First-principles data

Task: estimate the DFT (PBEsol) result for Ta2VN3 (P-6) (ε_[1-100] = +0.8%, uniaxial).
Answer: V/N 11 A^3/atom

Task: estimate the DFT (PBE) result for Co3Ni2Si10 (I4/mmm).
Answer: V/N 13 A^3/atom

Q: What does GFN1-xTB (tight binding) give for AlB3N4 (Pmm2) (at 1 GPa)?
A: The V/N is 11 A^3/atom.

Q: What does DFT (PBEsol) give for zinc-blende CdS (F-43m)?
A: The V/N is 25 A^3/atom.
As measured, it has a volume of 24.81 Å³/atom (diffraction).